Sn3ZnO4 (Pmm2, No. 25), two-dimensional structure, 2-layer by HSE06@PBE → calculated E_gap 1.78 eV
TiNbO4 (Cmmm, No. 65), (010) surface, 3.4 Å thick by DFT (PBEsol) → calculated E_gap 0.00 eV
Ga2Al3Sb5 (Cm, No. 8) by DFT (LDA) → calculated E_gap 0.43 eV
Ga2Al2N2AsP (Pm, No. 6) by BLYP → calculated E_gap 0.00 eV
scheelite SrWO4 (I41/a, No. 88), (001) surface, 8.9 Å thick by HSE06@PBE → calculated E_gap 6.24 eV
Sc3PO7 (R3m, No. 160) by hybrid DFT (HSE06) → calculated E_gap 6.77 eV
quartz-type GeO2 by HSE06@PBE → calculated E_gap 5.02 eV; vs experiment: band gap 6.6 eV (hexagonal, quartz type)
RbKCl2 (P4/mmm, No. 123), (110) surface, 13.1 Å thick by HSE06@PBE → calculated E_gap 6.01 eV
Sr4Hf2ZrSnO12 (P2/m, No. 10) by DFT (PBEsol) → calculated E_gap 4.11 eV
chalcopyrite AgInS2 (I-42d, No. 122), (110) surface, 8.4 Å thick by HSE06@PBE → calculated E_gap 2.25 eV; vs experiment: bulk AgInS2 (chalcopyrite, I-42d): band gap 1.87 eV (300 K)
Ga3AlIn2N6 (P31m, No. 157), (10-10) surface, 14.8 Å thick by HSE06@PBE → calculated E_gap 2.40 eV
Rb4PCl (Pmn21, No. 31), (100) surface, 8.0 Å thick by DFT (PBE) (remark: doubtful: the gap is so narrow that the bands may be crossed or inverted) → calculated E_gap 0.06 eV
ilmenite-type ZnSnO3 (R-3) by MS2 → calculated E_gap 1.51 eV; vs experiment: band gap 3.7 eV (powder, optical absorption)
ferroelectric LiTaO3, (11-20) surface, 10.4 Å thick by r²SCAN+D3(BJ)-ATM → calculated E_gap 4.01 eV; vs experiment: bulk LiTaO3 (R3c): band gap 4.7 eV
Ba2PbAs2 (Cmc21, No. 36) by HSE06@PBE → calculated E_gap 0.52 eV
AlN by PBE0 → calculated E_gap 6.11 eV; vs experiment: band gap 5.9 eV (hexagonal, 293 K)
Al4As3Sb (Cm, No. 8), (010) surface, 10.4 Å thick by HSE06@PBE → calculated E_gap 1.31 eV
GaAlO3 (R3c, No. 161), (11-20) surface, 4.9 Å thick by PBE+D3 → calculated E_gap 1.89 eV; vs experiment: GaAlO3 (alloy, R-3c): band gap 6.45 eV (film, XPS energy-loss onset)
Li2SnF6 (P-31m, No. 162) by hybrid DFT (HSE06) → calculated E_gap 7.75 eV
cubic inverse perovskite Ca3SiO by DFT (PBEsol) → calculated E_gap 0.00 eV; vs experiment: Ca3SiO (Pnma): band gap 0.87 eV (powder, diffuse reflectance)
CuAgIn2Se4 (I-4) by r²SCAN+rVV10 (remark: doubtful: the gap is so narrow that the bands may be crossed or inverted) → calculated E_gap 0.11 eV; vs experiment: CuAgIn2Se4 (alloy, I-42d): band gap 1.09 eV (film, 300 K, optical transmission)
Cd2ZnTe3 (I-4m2) by hybrid DFT (HSE06) → calculated E_gap 1.74 eV
MgZn3Cd2O6 (Cm, No. 8) by AM05+U → calculated E_gap 0.98 eV
PdAl, (001) film, about 7 Å thick by DFT (PBEsol) → calculated E_gap 0.00 eV
MgF2, (100)-cut slab, thickness ≈ 9 Å by DFT (PBEsol) → calculated E_gap 6.28 eV
W2Ag (P-3m1, No. 164), (11-20) surface, 11.6 Å thick by DFT (PBE) → calculated E_gap 0.00 eV
NiS2 (Pnma, No. 62), (001) surface, 8.3 Å thick by WC → calculated E_gap 0.00 eV; vs experiment: bulk NiS2 (vaesite, Pa-3): band gap 0.27 eV (300 K, approximate value)
wurtzite CuCl, (11-20) surface, 3.7 Å thick by hybrid DFT (HSE06) → calculated E_gap 3.32 eV; vs experiment: bulk CuCl (zincblende, F-43m): band gap 3.4 eV
cristobalite-like GeSe2 (I-42d, No. 122), (110) surface, 10.2 Å thick by HSE06@PBE → calculated E_gap 2.30 eV; vs experiment: bulk GeSe2 (amorphous): optical gap 2.2 eV (optical absorption)
roquesite (CuInS2) by DFT (PBEsol) (remark: doubtful: the gap is so narrow that the bands may be crossed or inverted) → calculated E_gap 0.02 eV; vs experiment: band gap 1.5 eV (chalcopyrite, 298 K)
Bi2O2Se (I4/mmm), (101) surface, 3.7 Å film by optB88-vdW → calculated E_gap 1.64 eV
CuPt-ordered InAlP2 by DFT (PBE) → calculated E_gap 1.40 eV; vs experiment: In0.5Al0.5P (zincblende random alloy, F-43m): smallest direct gap 2.6 eV (film, low-temperature optical absorption)